Simulation summary

Within MS-B86bl, intermetallic Ag3Cu (space group Pmmn) (remark: doubtful: it includes the strain energy of another functional's geometry) is found to have a ΔHf of 0.08 eV per atom.

Within PET-OMAD-S (machine-learned potential), MgHgSi2As4 (space group Ama2) is found to have a ΔHf of -0.07 eV per atom.

Within MACE-MPA-0 (machine-learned potential), the indium gallium aluminum phosphide InGa2AlP4 (space group I-4) is found to have a ΔHf of -0.42 eV per atom.

Within r2SCAN meta-GGA, intermetallic Ta12CoRh3 (space group Fm-3) is found to have a ΔHf of -0.28 eV per atom.

the nickel iron sulfide Ni3FeS4 (space group I-42m) was studied in HSE06 hybrid DFT (remark: doubtful: it includes the strain energy of another functional's geometry), where its ΔHf equals -0.09 eV per atom.

Bi2TiZr3La4Sb2 (space group C2) was studied in r2SCAN meta-GGA, where its ΔHf equals -0.81 eV per atom.

Within DFT (PBEsol), CdAg2GeO3Se (space group Cm) is found to have a ΔHf of -0.72 eV per atom.

the cadmium hafnium fluoride CdHfF6 (space group R-3) was studied in r2SCAN meta-GGA (remark: doubtful: it includes the strain energy of another functional's geometry), where its ΔHf equals -3.44 eV per atom.

Within DFT (PBEsol), Ag6CdGa (space group P4/mmm) is found to have a ΔHf of -0.05 eV per atom.

Within r2SCAN meta-GGA, the potassium scandium telluride KScTe2 (space group R-3m) is found to have a ΔHf of -1.49 eV per atom.

Within SCAN, the magnesium lanthanum indium silicide Mg2LaInSi (space group I4mm) (remark: doubtful: it includes the strain energy of another functional's geometry) is found to have a ΔHf of -0.48 eV per atom.

Zn4SSe3 (space group Pc) was studied in PET-MAD-S 1.6 (machine-learned potential), where its ΔHf equals -0.90 eV per atom.

the manganese cobalt boride MnCo2B4 (space group Immm) was studied in r2SCAN meta-GGA, where its ΔHf equals -0.28 eV per atom.

Ba2WCuO6 (space group I4/mmm) was studied in BEEF-vdW (remark: doubtful: it includes the strain energy of another functional's geometry), where its ΔHf equals -2.31 eV per atom.

Cu2Zr2GeSiSb2 (space group P-4m2) was studied in DFT (PBEsol), where its ΔHf equals -0.47 eV per atom.

intermetallic SnNi3 (space group I4/mmm) was studied in DFT (PBEsol), where its ΔHf equals -0.19 eV per atom. Experiment gives SnNi3 (P63/mmc) a formation enthalpy of -93.8 kJ/mol.

Within PET-MAD-S 1.6+D3(BJ) (machine-learned potential), In2S2Se (space group R-3m) is found to have a ΔHf of -0.77 eV per atom.

Within vdW-DF2, the ruthenium nickel silicide Ru3NiSi4 (space group R3) (remark: doubtful: it includes the strain energy of another functional's geometry) is found to have a ΔHf of -0.17 eV per atom.

Within PET-OMat-S (machine-learned potential), the hafnium titanium tungsten carbide Hf2TiW3C2 (space group P3m1) is found to have a ΔHf of -0.13 eV per atom.

intermetallic CrVCo4Al2 (space group R-3m) was studied in PET-OMat-S (machine-learned potential), where its ΔHf equals -0.35 eV per atom.

Within DFT (PBEsol), the molybdenum aluminum carbide Mo5Al2C3 (space group R-3m) is found to have a ΔHf of -0.15 eV per atom.

Within r²SCAN+rVV10, SnTiS2Se2 (space group P-3m1) is found to have a ΔHf of -0.95 eV per atom.

Within HSE06 hybrid DFT, intermetallic Fe14AlGa (space group Cmmm) (remark: doubtful) is found to have a ΔHf of -0.08 eV per atom.

Within DFT (PBEsol), the niobium boride Nb3B4 (space group Immm) is found to have a ΔHf of -0.85 eV per atom.